* V2Pt (Fmmm, #69): r2SCAN average DOS within approximately ±0.2 eV of the Fermi level 1.133 states/eV per atom, Fermi-surface average of v_F 2.989 10⁵ m/s
* SnTiNb2S8 (C2), sheet, 1 layer: rVV10 ΔH_f -0.9 eV atom⁻¹
* Ca2SnBiO6 (R3), neutral Sn-on-Ca antisite (site 1 of 2), 30-atom cell, from the pure elements: HSE06 (remark: doubtful: it includes the strain energy of another functional's geometry) defect formation energy 1.1 eV
* Hg2SiS4 (I-4): HSE06 calculated largest gap near E_F 2.328 eV, calculated electronic gap between occupied and empty levels 2.328 eV
* AgBS2, (001)-oriented film, approximately 9 Å thick, indexed in the unit cell of the ordered structure: WC conduction band minimum below the vacuum level 4.2 eV
* (010) La5NiTe2 surface (Pbam, #55), 12.5 Å thick: PBEsol surface energy γ 0.8 J/m^2
* ordered W0.4Mo0.6Se2, substitutional P on the Se site (PSe) (site 2 of 5) in a sheet, substituted fraction x = 1/20: LDA ionization potential 5.6 eV
* (101) Sc3AuIn2 surface (P4/mmm, #123), 12.7 Å thick: r2SCAN surface energy γ 1.3 J/m^2
* Ti4CrAlN2 (P-6m2, #187): PBEsol polycrystalline shear wave velocity 4.309 km/s, Debye temperature (elastic) 614.1 K
* Zr4V4RuNi3 (Amm2, #38): r2SCAN a-axis length 8.221 angstrom, b-axis length 5.136 angstrom, c lattice constant 8.787 angstrom
* YRu2GeC (Cmcm, #63), substitutional La on the Y site (LaY), 16.7% La substitution: r2SCAN a-axis length 3.900 angstrom, b-axis length 11.10 angstrom, c lattice constant 7.268 angstrom, ⟨d⟩ from the doped site to its 4 NNs 2.786 angstrom, relative variation of the volume per atom 1.139 %
* Zr2NbSe6 (C2/m, #12): HSE03 calculated VBM–CBM gap 0.0 eV
* TaRh2Ni (I4/mmm, #139): PBEsol (remark: without LO-TO splitting) highest phonon wavenumber at q = 0 (without LO–TO splitting) 213 cm-1
* (010) IrPTe surface (Pmn21, #31), 9.8 Å thick: PBEsol surface energy γ 1.4 J/m^2
* SrIrGe3 (Fmm2, #42): PBEsol calculated VBM–CBM gap 0.0 eV
* La5PdCu2 (Fmmm, #69), neutral Pd-site vacancy (VPd), 32 atoms per supercell, pure elements as reference: PET-MAD-S 1.6 (machine-learned potential) (remark: doubtful: it relaxed to a cell whose proportions differ from the given one's by over 8%) defect formation energy 2.1 eV
* Cd4HgS3Se2 (Cm), Cu substituting for Cd (next to 4 Se), 1 in 12: r2SCAN (remark: doubtful: the moment doesn't fit the electron count, so bands are partly filled on this k-mesh) calculated largest gap near E_F 0.326 eV, calculated electronic gap between occupied and empty levels 0.000 eV
* InGaBi2 (C2/m): SevenNet-0 (machine-learned potential) B_0 34 GPa
* Ta4Nb3WIr2 (Amm2, #38): r2SCAN volume 17 Å³ per atom
* GdCo2B2C (I4/mmm): PET-OMat-S (machine-learned potential) ΔH_f -0.5 eV atom⁻¹
* Fe5Al4Si (P4/mmm), (110) surface, 4.0 Å film: r2SCAN average DOS within approximately ±0.2 eV of the Fermi level 0.520 states/eV per atom, spin polarisation of the electronic states near the Fermi level -39.71 %, largest on-site spin moment 2.766 μB
* stannite Cu2HgSiTe4 (I-42m), In substituting for Cu, 1 in 8: PBEsol (remark: doubtful) ΔE_sub 1.0 eV
* Ta6Nb (R-3, #148): r2SCAN average DOS within approximately ±0.4 eV of the Fermi level 1.297 states/eV per atom
* ScPd (Cmcm, #63): MS-PBEl (remark: doubtful: it includes the strain energy of another functional's geometry) ΔH_f -0.9 eV atom⁻¹ [observed: ScPd (Pm-3m): formation enthalpy = -179 kJ/mol]